Computed values

Ti-Fe-Au compound TiFe₄Au [F4̄3m, no. 216] by EAM (force field) -> Poisson's ratio (Hill average) 0.319, longitudinal speed of sound in a polycrystal 5.492 km/s, transverse speed of sound in a polycrystal 2.830 km/s, elastic Debye temperature 398.6 K
antiperovskite Sc₃BIn by PET-OMAD-S (machine-learned potential) -> Poisson's ratio (Hill average) 0.241, longitudinal speed of sound in a polycrystal 5.636 km/s, transverse speed of sound in a polycrystal 3.294 km/s, elastic Debye temperature 401.1 K
W3Cr [Fm-3m] by PBEsol -> Poisson's ratio (Hill average) 0.298, longitudinal speed of sound in a polycrystal 5.401 km/s, transverse speed of sound in a polycrystal 2.896 km/s, elastic Debye temperature 393.5 K
ScZr3O [Pm-3m] by r2SCAN -> Poisson's ratio (Hill average) 0.280, longitudinal speed of sound in a polycrystal 5.862 km/s, transverse speed of sound in a polycrystal 3.242 km/s, elastic Debye temperature 403.8 K
Ni-Cu-Al compound Ni₂CuAl [Pmmm, no. 47] by PBEsol -> Poisson's ratio (Hill average) 0.322, longitudinal speed of sound in a polycrystal 6.106 km/s, transverse speed of sound in a polycrystal 3.131 km/s, elastic Debye temperature 466.5 K
V-Ru-Pt-Au compound V₂Ru₂Pt₃Au [Fmmm, no. 69] by PBEsol -> Poisson's ratio (Hill average) 0.279, longitudinal speed of sound in a polycrystal 5.416 km/s, transverse speed of sound in a polycrystal 2.997 km/s, elastic Debye temperature 410.6 K
RbLi2SeCl [I4mm] by PBEsol (remark: doubtful: two programs disagree under PBEsol) -> Poisson's ratio (Hill average) 0.324
Ba2HfTaO6 [Fm-3m] by r2SCAN -> Poisson's ratio (Hill average) 0.274, longitudinal speed of sound in a polycrystal 6.072 km/s, transverse speed of sound in a polycrystal 3.389 km/s, elastic Debye temperature 465.2 K
NaLiAgBi [F-43m] by PBEsol -> Poisson's ratio (Hill average) 0.285, longitudinal speed of sound in a polycrystal 3.161 km/s, transverse speed of sound in a polycrystal 1.733 km/s, elastic Debye temperature 208.8 K
ScZrF₆ (scandium zirconium fluoride) [Fm3̄m, no. 225] by HSE06 -> Poisson's ratio (Hill average) 0.364
NbPt2 [Fd-3m] by PBEsol -> Poisson's ratio (Hill average) 0.291, longitudinal speed of sound in a polycrystal 5.171 km/s, transverse speed of sound in a polycrystal 2.810 km/s, elastic Debye temperature 368.5 K
Au₃PS₄ [P4̄3m, no. 215] by PBEsol -> Poisson's ratio (Hill average) 0.452, longitudinal speed of sound in a polycrystal 3.504 km/s, transverse speed of sound in a polycrystal 1.038 km/s, elastic Debye temperature 128.7 K
Ca-Nb-Os-Ga compound CaNbOsGa [F4̄3m, no. 216] by PBEsol -> Poisson's ratio (Hill average) 0.345, longitudinal speed of sound in a polycrystal 4.796 km/s, transverse speed of sound in a polycrystal 2.333 km/s, elastic Debye temperature 306.2 K
sodium oxide [Fm3̄m, no. 225] by PBEsol -> Poisson's ratio (Hill average) 0.232, longitudinal speed of sound in a polycrystal 6.135 km/s, transverse speed of sound in a polycrystal 3.626 km/s, elastic Debye temperature 494.3 K
Cs2CdSnBr6 [Fm-3m] by BEEF-vdW -> Poisson's ratio (Hill average) 0.302, longitudinal speed of sound in a polycrystal 2.858 km/s, transverse speed of sound in a polycrystal 1.523 km/s, elastic Debye temperature 148.9 K
Mo-Pt-Cu compound Mo₆PtCu [Pm3̄, no. 200] by PBEsol -> Poisson's ratio (Hill average) 0.323, longitudinal speed of sound in a polycrystal 6.006 km/s, transverse speed of sound in a polycrystal 3.070 km/s, elastic Debye temperature 416.9 K
B2 RuAl by PET-OMAD-S (machine-learned potential) -> Poisson's ratio (Hill average) 0.292, longitudinal speed of sound in a polycrystal 6.453 km/s, transverse speed of sound in a polycrystal 3.499 km/s, elastic Debye temperature 492.4 K [experiment: Poisson's ratio = 0.28 (polycrystal, experimental column of Table 8)]
NbRu2 [Fd-3m] by PBEsol -> Poisson's ratio (Hill average) 0.326, longitudinal speed of sound in a polycrystal 6.298 km/s, transverse speed of sound in a polycrystal 3.197 km/s, elastic Debye temperature 431.1 K
Mo-Pb compound Mo₃Pb [Pm3̄n, no. 223] by PBEsol -> Poisson's ratio (Hill average) 0.320, longitudinal speed of sound in a polycrystal 5.306 km/s, transverse speed of sound in a polycrystal 2.731 km/s, elastic Debye temperature 355.5 K
AgYGaSn [Pmmm] by PBEsol -> Poisson's ratio (Hill average) 0.282, longitudinal speed of sound in a polycrystal 4.164 km/s, transverse speed of sound in a polycrystal 2.293 km/s, elastic Debye temperature 276.8 K
W₂CSi [Pmm2, no. 25] by PBEsol -> Poisson's ratio (Hill average) 0.336, longitudinal speed of sound in a polycrystal 5.452 km/s, transverse speed of sound in a polycrystal 2.711 km/s, elastic Debye temperature 386.1 K
Nb-Pd compound Nb₃Pd [Pm3̄n, no. 223] by optPBE-vdW -> Poisson's ratio (Hill average) 0.336, longitudinal speed of sound in a polycrystal 5.484 km/s, transverse speed of sound in a polycrystal 2.723 km/s, elastic Debye temperature 349.9 K
Zr₃TaC (zirconium tantalum carbide) [Pm3̄m, no. 221] by HSE06 -> Poisson's ratio (Hill average) 0.264, longitudinal speed of sound in a polycrystal 5.762 km/s, transverse speed of sound in a polycrystal 3.264 km/s, elastic Debye temperature 407.1 K
Ba-Mg-Au-Zn compound BaMgAu₂Zn₂ [P3̄m1, no. 164] by PBEsol -> Poisson's ratio (Hill average) 0.332, longitudinal speed of sound in a polycrystal 3.307 km/s, transverse speed of sound in a polycrystal 1.660 km/s, elastic Debye temperature 198.2 K
Ir-Al compound Ir₇Al [Fm3̄m, no. 225] by optB86b-vdW -> Poisson's ratio (Hill average) 0.253, longitudinal speed of sound in a polycrystal 5.459 km/s, transverse speed of sound in a polycrystal 3.139 km/s, elastic Debye temperature 427.8 K
Sc₂SnN (scandium tin nitride) [R3̄m, no. 166] by PBEsol -> Poisson's ratio (Hill average) 0.236, longitudinal speed of sound in a polycrystal 6.197 km/s, transverse speed of sound in a polycrystal 3.641 km/s, elastic Debye temperature 471.2 K
WNiSi₂ (tungsten nickel silicide) [Cm, no. 8] by PBEsol -> Poisson's ratio (Hill average) 0.341, longitudinal speed of sound in a polycrystal 5.732 km/s, transverse speed of sound in a polycrystal 2.814 km/s, elastic Debye temperature 402.8 K
Cr-Zn-Al compound CrZnAl₂ [I4̄m2, no. 119] by HSE06 -> Poisson's ratio (Hill average) 0.211, longitudinal speed of sound in a polycrystal 7.104 km/s, transverse speed of sound in a polycrystal 4.298 km/s, elastic Debye temperature 594.9 K
CsSrIrH₆ (cesium strontium iridium hydride) [F4̄3m, no. 216] by PBEsol -> Poisson's ratio (Hill average) 0.435
Ba-Ag compound Ba₄Ag [Pm3̄m, no. 221] by HSE06 -> Poisson's ratio (Hill average) 0.253, longitudinal speed of sound in a polycrystal 2.418 km/s, transverse speed of sound in a polycrystal 1.391 km/s, elastic Debye temperature 117.1 K
HfAg3S4 [P-43m] by HSE06 -> Poisson's ratio (Hill average) 0.310, longitudinal speed of sound in a polycrystal 2.826 km/s, transverse speed of sound in a polycrystal 1.484 km/s, elastic Debye temperature 160.2 K
BaSrZnMoO6 [F-43m] by PBEsol -> Poisson's ratio (Hill average) 0.304, longitudinal speed of sound in a polycrystal 6.094 km/s, transverse speed of sound in a polycrystal 3.233 km/s, elastic Debye temperature 460.3 K